First-principles data

Calculations on ordered Sc0.5In0.5N [#123] (-0.5% uniaxial strain parallel to [001]) with LDA yield an atomic volume of 11.6 Å³ per atom. With GLLB-SC, we obtain for ferroelectric lithium tantalate [#161] ((0001) biaxial strain, ε = +1.2%) (remark: doubtful) a CBM effective mass of 1.26 m_0. With MACE-MPA-0 (machine-learned potential), we obtain for SrAl2PbO6 [P4/mmm] a Voigt–Reuss–Hill shear modulus of 59.35 GPa, a Young's modulus (Voigt–Reuss–Hill average) of 154.4 GPa, an elastic tensor component C11 of 184.9 GPa, an elastic tensor component C12 of 108.0 GPa, an elastic tensor component C13 of 91.31 GPa and an elastic tensor component C33 of 209.8 GPa. Calculations on Ti2ScKO6 [#38] (using the KScZr2O6 cell parameters) with LAK yield a hole effective mass (harmonic mean over directions) of 1.858 m_0. With PBEsol, we obtain for Pd3TeSe5 [#157] a formation energy from the elements of -0.34 eV per atom. Calculations on Al2Zr4CN [#162] with BLYP (remark: doubtful: it includes the strain energy of another functional's geometry) yield a total-energy difference E − E(ordered P-3m1) of -15.72 meV atom⁻¹. Calculations on Pd3CoTiSi10 [#160] with PBE yield a mass per unit volume of 5.001 g/cm3, a mean NN distance of 2.440 Å, a unit-cell edge length a of 3.785 Å, a c lattice constant of 56.76 Å and an average of the 8 shortest interatomic distances from the Pd site of 2.547 Å. With HSE06@PBE, we obtain for tin monoxide [#36] a calculated Eg of 2.08 eV. Measurements on SnO (P4/nmm) find a band gap of 0.7 eV (indirect, optical absorption). Calculations on ordered In0.5Al0.5N [#166] ((0001) biaxial strain, ε = +1%) with CHGNet 0.3.0+D3(BJ) (machine-learned potential) yield an atomic volume of 10.6 Å³ per atom. Calculations on Al4Ga2As3Sb3 [#8] with PET-OMAD-S (machine-learned potential) yield a Debye temperature from elastic constants of 294.4 K. Calculations on Al3In2P3Sb2 [Cm] with PET-OMAD-S (machine-learned potential) yield a formation energy from the elements of -0.24 eV per atom. With PBE, we obtain for Ta5Ge3 [I4/mcm] (on the lattice of Mo5Ge3) a calculated Eg of 0.00 eV. Experimentally, unstrained Ta5Ge3 (α, I4/mcm) has a band gap of 0 eV (metallic, no gap). Calculations on LaYN2 [P-6m2] (at 5 GPa) with PBEsol yield an atomic volume of 18.2 Å³ per atom. With PBEsol, we obtain for hexagonal close-packed zirconium ((0001) biaxial strain, ε = -2.4%) a near-Fermi-level density of states (DOS, window half-width ≈ 0.2 eV) of 1.058 states/eV per atom, an average band velocity magnitude at EF of 3.469 10⁵ m/s and an average in-plane stress (σxx + σyy)/2 (tensile > 0) of -3.284 GPa. Calculations on NbTaV2O8 [#44] (-2.4% uniaxial strain parallel to [010]) with PBE yield a distance from V to its farthest first-shell neighbor of 2.055 Å and an average transverse strain of 0.487 %. With rev-vdW-DF2, we obtain for VSi2C2Sn [#156] an atomic volume of 13.9 Å³ per atom. With PBEsol, we obtain for sodium metasilicate [#36] ((010) biaxial strain, ε = +2%) an elastic strain energy of 3.266 meV atom⁻¹ and an average in-plane stress (σxx + σyy)/2 (tensile > 0) of 2.171 GPa. With PBEsol, we obtain for CuCo [#25] (+1.5% (001) biaxial strain, out-of-plane dimension fixed) (remark: doubtful) an elastic strain energy of 5.673 meV atom⁻¹. With EAM (force field), we obtain for L10 FeNi [#123] ((001) biaxial strain, ε = -3%) a wavenumber of the lowest-lying optical phonon at the Brillouin zone centre (negative if imaginary) of 347.4 cm-1. Calculations on NbTaK2O6 [#123] (under 10 GPa) with PBE yield a calculated Eg of 1.67 eV. In the lab, KTa0.5Nb0.5O3 (alloy) at ambient pressure shows a band gap of 3.6 eV. With AM05, we obtain for cobalt disilicide [#64] an atomic volume of 12.1 Å³ per atom. In the lab, CoSi2 (Fm-3m) shows a volume of 12.87 Å³/atom (diffraction). With r2SCAN, we obtain for Ga5InN6 [#156] ((0001) biaxial strain, ε = +3%) an atomic volume of 12.6 Å³ per atom. Calculations on GeScSb3S7 [#156] (uniaxial strain ∥ [0001]: -3%, transverse dimensions constant) with LDA yield an elastic strain energy of 3.719 meV atom⁻¹ and a uniaxial stress (tension positive) of -2.006 GPa. With r2SCAN, we obtain for tantalum nitride [#186] a near-Fermi-level density of states (DOS, window half-width ≈ 0.2 eV) of 0.172 states/eV per atom, an average band velocity magnitude at EF of 2.544 10⁵ m/s, a Voigt–Reuss–Hill shear modulus of 79.47 GPa, a Young's modulus (Voigt–Reuss–Hill average) of 216.6 GPa, a total-energy difference E − E_P-62m of 453.1 meV atom⁻¹ and a VRH Poisson's ratio of 0.363. As measured, TaN (hcp) has a Young's modulus of 575.6 GPa.